Measurements on Cu (Fm-3m) find a band gap of 0 eV (a metal, no gap). Within DFT-HSE06, Cu (copper) (space group Im-3m, No. 229) is found to have a calculated energy band gap of 0.00 eV. Within DFT-PBEsol, Ba2LaCoO6 (space group Fm-3m) (-1% biaxial strain in the (001) plane) is found to have a calculated energy band gap of 0.00 eV. Within DFT-HSE06, UWB4 (space group Cmmm, No. 65) (+1% biaxial strain in the (001) plane) is found to have a calculated energy band gap of 0.00 eV. HfW2O8 (space group P-3m1) (-1% biaxial strain in the (0001) plane) was studied in DFT (LDA), where its calculated energy band gap equals 3.42 eV. Within DFT-r2SCAN, Zr3Si3N8 (space group R3, No. 146) is found to have a calculated energy band gap of 2.86 eV. Pb3MgSe4 (space group R-3m) (-0.75% uniaxial strain along [1-100]) was studied in DFT-PBEsol (remark: doubtful: the gap is so narrow that the bands may be crossed or inverted), where its calculated energy band gap equals 0.11 eV. Within BEEF-vdW, Sr2ScAuS6 (space group Fm-3m, No. 225) is found to have a calculated energy band gap of 0.00 eV. Within DFT (LDA), MgZrNi4 (space group F-43m, No. 216) is found to have a calculated energy band gap of 0.00 eV. Within WC, an isolated sheet of YTeCl (on the lattice of BiTeCl) is found to have a calculated energy band gap of 1.97 eV. Within DFT (LDA), InGa3Al4N8 (space group P3m1, No. 156) (at 12 GPa) is found to have a calculated energy band gap of 1.58 eV. VW2 (space group P2_1/m, No. 11) was studied in SCAN, where its calculated energy band gap equals 0.00 eV. Within HSE06+D3, TiZr3S4Se4 (space group P3m1) (+0.5% uniaxial strain along [1-100]) is found to have a calculated energy band gap of 0.92 eV. Within DFT-HSE06, CoCu3 (space group Cmcm) (spins 90° spiral) is found to have a calculated energy band gap of 0.00 eV. Within B3LYP, Ga2Al2PSb3 (space group P1, No. 1) (P1 order with 50% unlike pairs) is found to have a calculated energy band gap of 1.87 eV. Within DFT-r2SCAN, Ge5Se4Te (space group I4/mmm, No. 139) is found to have a calculated energy band gap of 0.00 eV. Sn2Cd3S2Se3 (space group R3m, No. 160) was studied in AM05, where its calculated energy band gap equals 0.00 eV. Within evGW@r2SCAN, Mg4SeSTe2 (space group P1, No. 1) is found to have a calculated energy band gap of 3.71 eV. Ba3SrPd4Te4 (space group C2, No. 5) (+1.5% biaxial strain in the (010) plane, other dimensions held) was studied in DFT-PBEsol, where its calculated energy band gap equals 0.18 eV. cubic perovskite potassium niobate (-0.5% uniaxial strain along [001]) was studied in HISS, where its calculated energy band gap equals 3.54 eV. B6As5Sb (space group Cm, No. 8) was studied in HSE12s, where its calculated energy band gap equals 1.45 eV. AgBC4N4 (space group P-43m) was studied in DFT-HSE06, where its calculated energy band gap equals 6.07 eV. Within rev-vdW-DF2, C5H12Te4 (space group I-4, No. 82) is found to have a calculated energy band gap of 2.25 eV. Within r2SCAN+SOC, BaMgAl3 (space group I-4m2, No. 119) is found to have a calculated energy band gap of 0.00 eV. When Bi (phase not stated) is measured, the band gap is 0.8 eV (monolayer, planar honeycomb bonded to SiC(0001), topologically nontrivial gap). Bi-IV (space group Cmce) (+4.5% uniaxial strain along [001], other dimensions held) was studied in DFT-HSE06, where its calculated energy band gap equals 0.00 eV. Y3Tl (space group Pm-3m, No. 221) (+1.5% biaxial strain in the (111) plane, other dimensions held) was studied in DFT-HSE06, where its calculated energy band gap equals 0.00 eV. MgZnSe2 (space group R3m, No. 160) (+2.4% biaxial strain in the (10-10) plane) was studied in GW (G0W0@PBEsol), where its calculated energy band gap equals 2.43 eV. Within DFT (LDA), ScTiCo2 (space group P4/mmm, No. 123) is found to have a calculated energy band gap of 0.00 eV. Within DD-r2SCANH, AlSCl (space group R3m, No. 160) (+1.6% uniaxial strain along [11-20]) is found to have a calculated energy band gap of 5.95 eV. Al7PAs4Sb2 (space group R3m, No. 160) was studied in DFT-r2SCAN, where its calculated energy band gap equals 0.68 eV. In experiments on AgAlSe2 (I-42d), the band gap is 2.7 eV (powder, diffuse reflectance). Within r2SCAN0, AgAlSe2 (silver aluminum selenide) (space group P4_2/m, No. 84) is found to have a calculated energy band gap of 4.51 eV. antiperovskite Y3SnC was studied in DFT-PBEsol, where its calculated energy band gap equals 0.00 eV. Within HSE06@PBE, orthorhombic sodium tetrafluoroborate (+1.2% uniaxial strain along [001]) is found to have a calculated energy band gap of 10.30 eV.